First-principles data

According to hybrid DFT (HSE06), CaPtCN in P4/nmm has a calculated band gap of 0.00 eV. At the rVV10 level, cotunnite-type SnCl2 in Pnma shows a calculated band gap of 3.04 eV. As measured, SnCl2 (Pnma) has a band gap of 3.9 eV. At the r²SCAN+SOC level, Mg3Ti2 in R-3m shows a calculated band gap of 0.00 eV. According to hybrid DFT (HSE06), ScPt2In in I-4m2 has a calculated band gap of 0.00 eV. At the r²SCAN+D3(BJ)-ATM level, Re3S2SeTe3 in Cm (at 6 GPa) shows a calculated band gap of 0.00 eV. At the hybrid DFT (HSE06) level, Zr3MnO in Pm-3m shows a calculated band gap of 0.00 eV. According to LMBJ, tetragonal lead(II) titanate has a calculated band gap of 2.60 eV. At the hybrid DFT (HSE06) level, YCo2Ge2 in I4/mmm shows a calculated band gap of 0.00 eV. At the LAK level, Sn3Ge3Si2 in Pmm2 (remark: doubtful: so small a gap may close between the k-points) shows a calculated band gap of 0.07 eV. At the hybrid DFT (HSE06) level, gadolinium disilicate (Gd2Si2O7) in C2/m shows a calculated band gap of 6.29 eV. At the hybrid DFT (HSE06) level, lanthanum orthotantalate (LaTaO4) in I41/a (pressurized to 1.5 GPa) shows a calculated band gap of 6.37 eV. At the PBE0-1/3 level, In5P3AsSb in Cm shows a calculated band gap of 1.61 eV. At the DD-r²SCANH level, wolframite indium orthotantalate shows a calculated band gap of 6.21 eV. At the hybrid DFT (HSE06) level, Hf2SnS3Se3 in R3 shows a calculated band gap of 0.98 eV. At the hybrid DFT (HSE06) level, rocksalt strontium monoxide (ε_[110] = -0.5%, uniaxial) shows a calculated band gap of 4.76 eV. In experiments on unstrained SrO (Fm-3m), the band gap is 5.7 eV. At the PBEsol+D3(BJ) level, SnAgSb in P4/nmm shows a calculated band gap of 0.00 eV. At the hybrid DFT (HSE06) level, Ti2Nb2VFe in C2/m shows a calculated band gap of 0.00 eV. According to SOGGA11-X, La3YO8 in Cm has a calculated band gap of 7.59 eV. At the hybrid DFT (HSE06) level, BAl2N3 in Cc shows a calculated band gap of 4.21 eV. According to OFR2, monoclinic Cu2SiS3 in Cc (+3.6% shear strain between [010] and [100]) has a calculated band gap of 1.28 eV. Experimentally, unstrained Cu2SiS3 (Cc) has a band gap of 2.56 eV (powder). At the optB88-vdW level, Y2PdAg in P4/mmm ((110) in-plane biaxial strain of +2%, no out-of-plane cell relaxation) shows a calculated band gap of 0.00 eV. At the TASK level, Sb4S5 in P21 shows a calculated band gap of 2.10 eV. At the DFT (PBEsol) level, La4C3 in I-43d shows a calculated band gap of 0.00 eV. At the DD-r²SCANH level, SrGe2Br6 in C2/m shows a calculated band gap of 4.03 eV.